Lattice constant c: calculated and measured

Ti2CS MAX phase
- calculated, DFT (PBEsol): 11.14 Å
- calculated, r²SCAN+rVV10: 11.2 Å
- calculated, DFT (PBE): 11.26 Å
- calculated, r2SCAN meta-GGA: 11.23 Å
- calculated, r²SCAN0: 11.15 Å
- calculated, HSE06 hybrid DFT: 11.18 Å
- calculated, PBE0: 11.16 Å
- calculated, PBE+D3: 11.13 Å
- measured: 11.2 Å (hexagonal)
- measured: 11.211 Å (hexagonal 211 MAX phase, ceramic)
- measured: 11.22 Å (MAX phase)

Li3Sb (P63/mmc)
- calculated, DFT-LDA: 8.115 Å
- measured: 8.326 Å (D0_18)
- measured: 8.309 Å (α, Na3As type, high-temperature modification)

Mg3Pd (P63cm)
- calculated, r2SCAN meta-GGA: 8.291 Å
- measured: 8.422 Å (293 K, diffraction)

gamma2-Cr5Al8
- calculated, DFT (PBEsol): 7.673 Å
- measured: 7.9 Å (D8_10 (Cr5Al8 type), hexagonal setting)